Task: estimate the r2SCAN result for a (11-20) slab of Ti2CN [R-3m, #166] (9.0 Å film).
Answer: work function Φ 3.56 eV

Task: estimate the r2SCAN result for a (111) slab of cubic PtK2Br6 (17.3 Å film).
Answer: ⟨d_NN⟩ 2.723 angstrom, height difference between the highest and lowest nuclei in the film 14.84 angstrom and shortest interatomic distance 2.483 angstrom

Task: estimate the LDA result for a neutral N-site vacancy (V_{N}) (next to 1 Ge and 2 Si) in ordered Ge1.5Si1.5N4 [P-6, #174] (28-atom cell, from the pure elements) (remark: doubtful: it includes the strain energy of another functional's geometry).
Answer: formation enthalpy 5.24 eV

Q: What does PBEsol give for the (110) surface of YAlSi [Cmcm] (3.7 Å film)?
A: The density of electronic states g(E) within roughly 0.2 eV on either side of the Fermi level is 0.793 states/eV per atom.

Task: estimate the PBEsol result for the (100) surface of Y2Sc2InN5 [C2/m] (4.8 Å film).
Answer: surface energy per unit area 3.02 J m⁻²

Q: What does PBE give for ordered CdS0.5Se0.5 [P3m1, #156] (under -2.4% of biaxial strain in the (0001) plane)?
A: The lattice parameter a is 4.188 angstrom and the unit cell dimension c is 7.150 angstrom.

Task: estimate the PET-OMat-S (machine-learned potential) result for a (100) slab of CuSr2O2Br2 [I4/mmm, #139] (8.0 Å film).
Answer: surface energy per unit area 0.73 J m⁻²

Q: What does PBEsol give for a neutral native N interstitial (N_{i}) in delta′-NbN [P63/mmc, #194] (36-atom cell, N-rich)?
A: The formation enthalpy is 4.04 eV.

Task: estimate the PBE result for a (0001) slab of Mo3NaSe3 [P63/m, #176] (4.5 Å film).
Answer: ⟨d_NN⟩ 2.644 angstrom, height difference between the highest and lowest nuclei in the film 2.316 angstrom and shortest interatomic distance 2.559 angstrom

Measurements on SnNi2Mn (Fm-3m) find a = 6.05 Å (L2_1 Heusler, 300 K, powder XRD).
Q: What does PBEsol give for Heusler SnNi2Mn?
A: The lattice parameter a is 5.961 angstrom, the density ρ is 9.128 g/cc, the ⟨d_NN⟩ is 2.581 angstrom and the shortest interatomic distance is 2.581 angstrom.

Q: What does PBE+D3 give for a (100) slab of CdMg5O6 [C2/m, #12] (9.2 Å film)?
A: The IP is 4.55 eV.

Q: What does PET-OMAD-S (machine-learned potential) give for rock-salt PbSe?
A: The highest Γ-point phonon frequency of the simulation cell is 74.36 1/cm.

Task: estimate the revPBE result for Hf3CN2 [Immm, #71] (remark: doubtful: it includes the strain energy of another functional's geometry).
Answer: formation energy -1.43 eV atom⁻¹

Q: What does PBE give for the (001) surface of galena (PbS) [Fm-3m] (12.0 Å film)?
A: The surface energy per unit area is 0.14 J m⁻².

Task: estimate the PBE result for Hf4SnGeSi2O16 [P-4m2].
Answer: density ρ 7.136 g/cc, ⟨d_NN⟩ 1.809 angstrom, lattice parameter a 6.706 angstrom, unit cell dimension c 6.300 angstrom, mean Sn–neighbor distance (4 nearest neighbors) 1.926 angstrom and mean Ge–neighbor distance (4 nearest neighbors) 1.758 angstrom

Task: estimate the PBE result for InGa2Al3PN5 [Cm].
Answer: mean atomic volume 13.5 Å3/atom

Q: What does PBE give for GaAlNAs [P3m1]?
A: The lattice parameter a is 3.616 angstrom and the unit cell dimension c is 6.028 angstrom.

Q: What does LDA give for a neutral native Mo interstitial (Mo_{i}) in NbMoS4 [P-6m2, #187] (24-atom cell)?
A: The density of electronic states g(E) within roughly 0.4 eV on either side of the Fermi level is 0.361 states/eV per atom.

Q: What does LDA give for ZrHfGe2O8 [I-4, #82]?
A: The formation energy is -2.97 eV atom⁻¹.

Experiment gives MnPt3 (Pm-3m) a saturation moment per atom of 1.03 μB (Cu3Au type, 77 K).
Task: estimate the PBE result for L12 MnPt3.
Answer: net spin moment 1.07 Bohr magnetons per atom

Q: What does PET-OMAD-S (machine-learned potential) give for a neutral Ag-site vacancy (V_{Ag}) in L12 AgCu3 (32-atom cell, Ag-rich)?
A: The formation enthalpy is 1.22 eV.

Task: estimate the r2SCAN result for rhombohedral Sb [R-3m, #166] (remark: doubtful).
Answer: density of electronic states g(E) within roughly 0.2 eV on either side of the Fermi level 0.056 states/eV per atom

Q: What does PBEsol give for the neutral B interstitial (B_{i}) in RuPd3 [P63/mmc, #194] (24-atom cell)?
A: The density of electronic states g(E) within roughly 0.4 eV on either side of the Fermi level is 1.381 states/eV per atom, the spin polarization P close to the Fermi level is -0.96 % and the total magnetic moment per cell is 7.094 Bohr magnetons.

Q: What does PET-MAD-S 1.6 (machine-learned potential) give for Sb2GaAl2As5 [Cm, #8]?
A: The mean atomic volume is 25.7 Å3/atom.